Computed values

* tetragonal Co₂UGe₂ [I4/mmm, tetragonal]: LDA atomic volume 14.8 Å³/atom [lab value: volume 15.81 Å³/atom (diffraction)]
* trigonal CoMgK₂H₆ [P3̄m1, trigonal], at 10 GPa: r2SCAN+rVV10 atomic volume 10.5 Å³/atom
* Ca2Ta2O7 [Fd-3m], -1% biaxial strain in the (001) plane: PET-OMAD-S (machine-learned potential) atomic volume 12.7 Å³/atom [lab value: unstrained Ca2Ta2O7 (Fd-3m): volume 12.67 Å³/atom (diffraction)]
* Bi2Te3O10 [C2/c], -1.5% biaxial strain in the (001) plane: MACE-MPA-0 (machine-learned potential) (remark: doubtful: it relaxed to a cell whose proportions differ from the given one's by over 8%) atomic volume 17.2 Å³/atom
* orthorhombic Sn₃Sc₄Ge [Pmm2, orthorhombic], -2% uniaxial strain along [001]: r²SCAN atomic volume 22.4 Å³/atom
* trigonal MoW₄TaAs₆ [P3m1, trigonal], +0.8% uniaxial strain along [0001]: r²SCAN atomic volume 17.7 Å³/atom
* MgCd3Te4 [P-4m2]: r²SCAN atomic volume 34.9 Å³/atom
* orthorhombic ZnGeO₃ [Amm2, orthorhombic]: r²SCAN atomic volume 14.3 Å³/atom